Computed values

[r²SCAN+U] Ti4Cr2O11 (#2): volume = 10.3 Å³ per atom
[r2SCAN meta-GGA] Zn3PtBa2 (#69): volume = 27.0 Å³ per atom
[r2SCAN meta-GGA] CaAgP (Pnma): volume = 20.0 Å³ per atom [observed: CaAgP (P-62m): volume = 19.93 Å³/atom (diffraction)]
[r2SCAN meta-GGA] InAuPtRh (#47): volume = 16.4 Å³ per atom
[r²SCAN+rVV10] RbBr2Cl (R3m): volume = 31.4 Å³ per atom
[r²SCAN+rVV10] ordered RaI1.5Br0.5 (#12): volume = 47.4 Å³ per atom
[r2SCAN meta-GGA] BaMn3Ge2 (P63/mmc): volume = 21.5 Å³ per atom
[r²SCAN+rVV10] UNd2Cs2S6 (#12): volume = 32.9 Å³ per atom
[r²SCAN+rVV10] Tl4Y3InS8 (R-3m): volume = 25.4 Å³ per atom
[r2SCAN meta-GGA] Ti4WCo5 (P4/mmm): volume = 13.4 Å³ per atom
[r2SCAN meta-GGA] RbCd3C4O12 (#155): volume = 13.0 Å³ per atom
[r2SCAN meta-GGA] NpCs2B2O7 (#15): volume = 17.3 Å³ per atom
[r2SCAN meta-GGA] Sc2MoMn5B2 (P4/mbm): volume = 13.0 Å³ per atom
[r2SCAN meta-GGA] ScTi2N (Cmmm): volume = 15.1 Å³ per atom
[r2SCAN meta-GGA] Sc2Cs2Sb2O7 (#164): volume = 22.7 Å³ per atom
[r²SCAN+rVV10] simple cubic Bi (Pm-3m): volume = 34.0 Å³ per atom [observed: Bi (R-3m): volume = 35.39 Å³/atom (diffraction)]